Within rVV10, monoclinic NbTaSnTe6 (space group Cm, #8) is found to have a formation energy per atom of -0.2 eV atom⁻¹.
tetragonal SnCuCo (space group I4mm, #107) (under 8 GPa) was studied in hybrid DFT (HSE06), where its density of states within about 0.2 eV of the Fermi energy equals 0.468 states/eV per atom, its spin polarisation near the Fermi level equals -54.54 % and its highest spin magnetic moment among all atomic sites equals 1.655 μ_B.
tetragonal Ir4Fe5 (space group I4/mmm, #139) was studied in hybrid DFT (HSE06) (remark: not the ground state), where its calculated band gap equals 0.0 eV.
hexagonal VZrS2Se2 (space group P-6m2, #187) (using the MoVS2Se2 cell parameters) was studied in HSE06+D3(BJ), where its calculated band gap equals 0.0 eV.
tetragonal Pt4RhSc5 (space group P4/mmm, #123) was studied in DFT (PBEsol), where its density of states within about 0.2 eV of the Fermi energy equals 0.567 states/eV per atom.
Within HSE06+D3, monoclinic CH7P7O4 (space group Pc, #7) is found to have a calculated smallest direct gap of 2.281 eV and an orientationally averaged effective hole mass (harmonic average) of 1.421 m_0.
C17H13F3O5S (space group P-1) (at 0.5 GPa) was studied in rVV10, where its cell volume per atom equals 10 Å³ per atom. When C17H13F3O5S (P-1) at ambient pressure is measured, the volume is 10.85 Å³/atom (273 K, diffraction).
Within rVV10, W3TaS6Se2 (space group P3m1) (remark: without LO-TO splitting) is found to have a top zone-centre optical mode of 402 cm-1.
Within DFT (r2SCAN), orthorhombic LiO2Cl (space group Cmcm, #63) is found to have a formation energy per atom of -0.8 eV atom⁻¹.
tetragonal CoNbSe2 (space group P-4m2, #115) ((001) in-plane biaxial strain of +3.6%, no out-of-plane cell relaxation) was studied in rVV10, where its total magnetic moment per atom equals 0.1 Bohr magnetons per atom.
tetragonal Ta2PbO6 (space group P4/mmm, #123) was studied in MACE-MPA-0 (machine-learned potential), where its cell volume per atom equals 14 Å³ per atom.
tetragonal ZrTiCN (space group P4mm, #99) was studied in optB88-vdW, where its cell volume per atom equals 11 Å³ per atom.
Within DFT (r2SCAN), TiHf2TaO8 (space group C222) (remark: not the ground state) is found to have a formation energy per atom of -3.4 eV atom⁻¹.
tetragonal Bi2O2Te (space group I4/mmm, #139) was studied in hybrid DFT (HSE06), where its lattice constant a equals 3.971 Å, its lattice constant c equals 12.71 Å, its density equals 9.568 g/cc, its nearest-neighbor distance averaged over all atoms equals 2.550 Å, its minimum first-shell coordination distance d_min of O equals 2.332 Å and its longest O bond length in the first coordination shell equals 2.332 Å. In the lab, it shows a = 3.98, c = 12.7 Å (tetragonal layered).
Within sX-LDA, cubic SnCdLi2 (space group F-43m, #216) (using the Li2MgSn cell parameters) is found to have a calculated band gap of 0.0 eV.
Within MEAM (force field), orthorhombic PtNi (space group Amm2, #38) (uniaxial ε_[001] = +1%, ε⊥ = 0) is found to have an energy difference ΔE with respect to the unstrained lattice of 1.407 meV atom⁻¹ and an applied uniaxial stress (σ > 0 for tension) of 3.392 GPa.